First-principles data

Pb4HgS4Se [Cm] by DFT-PBE -> volume 28 Å³ per atom
NbCoCu [Imma], +1.2% uniaxial strain along [001] by DFT-PBEsol (remark: doubtful) -> magnetic moment 0.1 μB per atom
SnGa4Se7 [Pc], +1% uniaxial strain along [001] by vdW-DF-C09 -> theoretical smallest direct gap 1.760 eV; vs experiment: unstrained SnGa4Se7 (monoclinic, Pc): band gap 2.55 eV (single crystal)
PbInNH2 [P-6m2], on the lattice of CaInNH2 by rev-vdW-DF2 -> mean distance to the nearest neighbour 2.236 Å, mean distance from the Pb site to its 6 nearest neighbours 2.365 Å
InTe, two-dimensional (2D) nanosheet by DFT (LDA) -> lowest optical phonon at the zone centre (negative if imaginary) 31.47 cm⁻¹
Pd3Ni3GeSi2 [P-6], +2.4% biaxial strain in the (0001) plane by DFT-PBEsol -> lattice constant a 6.297 Å, lattice constant c 3.338 Å, density 9.040 g/cm³, mean distance to the nearest neighbour 2.386 Å, shortest distance from Si to its first shell of neighbours 2.313 Å, longest distance from Si to its first shell of neighbours 2.487 Å
TaMo3S6Se2 [Pm] by DFT (r2SCAN) (remark: doubtful: it includes the strain energy of another functional's geometry) -> formation energy -1.0 eV per atom
CsGeClI2 [Pmmm] by DFT-PBE -> formation energy -1.1 eV per atom
Pd2AgAu [Fm-3m] by DFT-PBEsol -> lowest optical phonon at the zone centre (negative if imaginary) 125.2 cm⁻¹
VSn2S6 [P-3m1] by DFT (r2SCAN) -> magnetic moment 0.1 μB per atom
LiScNbS4 [P2/m] by DFT-PBE -> density of states within about 0.2 eV of the Fermi level 0.318 states/eV per atom
HfTeSe [P3m1] by PBE+D3(BJ) -> density of states within about 0.2 eV of the Fermi level 0.215 states/eV per atom, mean Fermi velocity 4.175 10⁵ m/s
ordered MoS0.75Te1.25 [Cm], -2.4% uniaxial strain along [010] by optB88-vdW -> theoretical band gap 0.5 eV
VNbCN [P3m1], +3% biaxial strain in the (0001) plane by DFT (r2SCAN) -> lattice constant a 3.028 Å, lattice constant c 5.196 Å, density 6.838 g/cm³, mean distance to the nearest neighbour 2.149 Å, shortest distance from C to its first shell of neighbours 2.113 Å, longest distance from C to its first shell of neighbours 2.204 Å
rock-salt PbTe [Fm-3m] by rev-vdW-DF2 (remark: without LO-TO splitting) -> highest zone-center phonon 39 cm⁻¹; vs experiment: highest zone-centre phonon 31.7 cm⁻¹ (a transverse optical mode, at 300 K)
SrPbTi2O6 [P4/mmm] by DFT-PBEsol -> lattice constant a 3.904 Å, lattice constant c 7.815 Å, density 6.782 g/cm³, mean distance to the nearest neighbour 2.109 Å, shortest distance from Pb to its first shell of neighbours 2.761 Å, longest distance from Pb to its first shell of neighbours 2.792 Å